Computed values

crystal  symmetry  case  theory  remark  result  measured
MnGeO$_3$ ilmenite  -  +1.6% (0001) biaxial strain  GGA-PBEsol  -  a-axis lattice constant 5.090 Å; length of lattice vector c 14.11 Å; mass per unit volume 5.525 g/cm^3; avg. NN distance r$_{NN}$ 1.934 Å; shortest Ge nearest-neighbour distance 1.898 Å; longest Ge–X distance (X = first-shell neighbor) 1.966 Å  unstrained MnGeO3 (ilmenite, R-3): a = 5.015, c = 14.331 Å; unstrained MnGeO3 (orthopyroxene (enstatite type), Pbca): density = 4.777 g/cm³ (X-ray lattice constants)
MnNi2Si  P4/mmm  -  DFT-LDA  -  spin polarization near E$_F$ -30.32 %; max. atomic spin moment m$_s$ 3.335 μB  -
GeSi$_3$  Pmm2  P = 3 GPa  PET-OMAD-S (machine-learned potential)  -  average volume per atom 19.9 Å³ per atom  -
Al$_2$CuNi  P4/mmm  -  MACE-MPA-0 (machine-learned potential)  -  heat of formation -0.43 eV per atom  -
FeMnAs  P$\bar{6}$2m  +2% (0001) biaxial strain  WC  -  total magnetic moment per atom 1.44 μ_B/atom  -
MoW$_2$S$_6$  Cm  -1.2% (001) biaxial strain  PBE+D3(BJ)  -  hole effective mass (harmonic mean over directions) 0.618 mₑ; strain energy 2.860 meV/atom; average in-plane stress (tensile positive) -2.090 GPa  -
Pt$_2$Sn$_2$S$_7$Se  Cm  -3% [100] uniaxial strain  PBE+D3(BJ)  -  average volume per atom 20.7 Å³ per atom  -
Ga4TeSe3  P-3m1  P-3m1 order with 17% unlike pairs  r²SCAN+D3(BJ)  -  heat of formation -0.59 eV per atom  -
TaAlO$_4$  P2/c  -  GGA-PBEsol  -  shortest Al nearest-neighbor distance 1.894 Å  -
Cd$_5$SeTe$_4$  R3m  -  SCAN  -  computed E$_g$ 0.71 eV  Cd5SeTe4 (alloy, F-43m): band gap = 1.43 eV (photoluminescence)
AlInS$_3$  R3c  -  GGA-PBE  -  average volume per atom 19.9 Å³ per atom  -
TiTaHf$_2$N$_4$  Cmmm  -  PET-OMat-S (machine-learned potential)  -  bulk modulus B$_0$ 279 GPa  -
TiHfSr$_2$O$_6$  I4/m  +2.4% (110) biaxial strain  PET-MAD-S 1.6 (machine-learned potential)  -  strain energy 16.38 meV/atom; average in-plane stress (tensile positive) 8.201 GPa  -
BiBr3  C2/m  -  PBE+D3(BJ)  without LO-TO splitting  maximum zone-center phonon frequency (no LO-TO splitting) 165 cm^-1  -
SnCdTe$_2$  P$\bar{6}$m2  -  rVV10  -  DOS near E$_F$ (about ±0.2 eV) 0.351 states/eV per atom  -
SrTiO3  P4mm  -  GGA-PBEsol  -  heat of formation -3.24 eV per atom  SrTiO3 (Pm-3m): formation enthalpy = -398.9 kcal/mol
SnPbO$_2$  Cmc2$_1$  -  rVV10  -  a-axis lattice constant 4.852 Å; b-axis length 5.237 Å; length of lattice vector c 11.85 Å; mass per unit volume 7.894 g/cm^3; avg. NN distance r$_{NN}$ 2.194 Å; shortest O nearest-neighbour distance 2.135 Å  -
CrMg$_2$O$_4$  I4/mmm  -  revPBE+U  -  total magnetic moment per atom 0.29 μ_B/atom  -
Cu2CdTiTe4  I-42m  -0.5% uniaxial strain along [110]  GGA-PBEsol  -  strain energy 0.093 meV/atom; uniaxial stress σ (positive in tension) -0.203 GPa  -
GeSiO4  Pmn21  +4.5% shear strain between [001] and [100]  GGA-PBEsol  -  computed E$_g$ 2.88 eV  -
MoMgN$_2$  P6$_3$/mmc  -  HSE  -  computed E$_g$ (direct) 2.734 eV  -
body-centered cubic Na  -  -  AM05  -  DOS near E$_F$ (about ±0.2 eV) 0.466 states/eV per atom; Fermi velocity averaged over the Fermi surface 10.57 10⁵ m/s  -
PdSn4  Ccce  -  vdW-DF  -  heat of formation -0.12 eV per atom  formation enthalpy = -135 kJ/mol
SnHf$_2$SiO$_8$  I$\bar{4}$m2  +3% (001) biaxial strain  HSE06@PBE  -  computed E$_g$ 4.98 eV  -